r2SCAN+rVV10 run on Rb4Zr3Se14 (space group C2/c) finished: E_form = -1.20 eV per atom
PBEsol with the coupling to phonons run on tetragonal YRhGeH (space group No. 129) finished: Sommerfeld constant γ = 5.47 mJ/(mol K²)
r2SCAN meta-GGA run on orthorhombic Cs2ZrSeCl4 (space group No. 63) finished: high-frequency relative permittivity = 3.29, wavenumber of the softest optical phonon = 29 1/cm, highest Γ-point phonon frequency including LO–TO splitting = 310 1/cm, largest principal refractive index = 2.05, largest principal Born effective charge of Zr = 7.66 e
r2SCAN meta-GGA run on monoclinic sodium zirconium titanium nitride (NaZr3TiN5) (space group No. 12) finished: energy relative to the most stable decomposition products = 26 meV/atom, DOS at the Fermi level = 0.22 per eV per atom
r2SCAN, harmonic run on cubic ReO3 finished: lowest zone-center optical phonon frequency from r2SCAN (imaginary modes shown as negative) = 358 1/cm, highest zone-centre mode frequency from r²SCAN, neglecting LO–TO splitting = 707 1/cm, lowest cell-doubling phonon frequency (r2SCAN, negative if imaginary) = 48 1/cm, frequency of the leading phonon instability in r²SCAN (negative, 0 if no mode is unstable) = 0 1/cm, phonon cutoff frequency from r2SCAN = 1005 1/cm, average phonon frequency ⟨ω⟩ calculated with r2SCAN = 418 1/cm
r2SCAN meta-GGA run on monoclinic NaBe2(BO3)F2 (space group No. 4) (remark: without LO-TO splitting) finished: highest phonon wavenumber at q = 0 (without LO–TO splitting) = 1416 1/cm
r2SCAN+rVV10 run on monoclinic Tl5O2Br (space group No. 11), nonmagnetic calculation finished: crystallographic density Dx = 9.30 g/cm³, atomization energy per atom = 3.08 eV per atom
a learned potential, which relaxed it where DFT didn't run on orthorhombic LuNiCd5 intermetallic (space group No. 63) finished: MLIP-optimized volume = 19.66 Å3/atom, MLIP formation energy of the MLIP-relaxed structure = -0.203 eV per atom, energy above the convex hull after relaxation with a machine-learned potential alone = -2 meV/atom
r2SCAN meta-GGA run on RuHgZn2 (space group Fm-3m) finished: volume per atom = 15.1 Å3/atom
HSE06 hybrid DFT run on monoclinic Sb2O3 (space group No. 4) finished: theoretical band gap = 3.81 eV [lab value: Sb2O3 (phase not stated): band gap = 4.2 eV]
anisotropic Eliashberg theory in PBEsol run on tetragonal Na2BaZn intermetallic (space group No. 99) finished: anisotropic Eliashberg Tc = 0.0 K
r2SCAN meta-GGA run on rhombohedral SbAsSe3 (space group No. 160) finished: volume per atom = 26.1 Å3/atom
r2SCAN meta-GGA run on monoclinic K3VO(CO3)(O2)2 (space group No. 8) finished: volume per atom = 14.8 Å3/atom [lab value: volume = 15.14 Å³/atom (296 K, diffraction)]
r2SCAN+rVV10 run on tetragonal K3(BH4)Cl2 (space group No. 119) finished: net magnetization = 0.00 μ_B/atom
r2SCAN meta-GGA run on orthorhombic hafnium nickel silicide (HfNiSi3) (space group No. 65) finished: net magnetization = 0.00 μ_B/atom
r2SCAN meta-GGA run on tetragonal cerium bismuth nitride (Ce2BiN2) (space group No. 139) finished: E_form = -1.48 eV per atom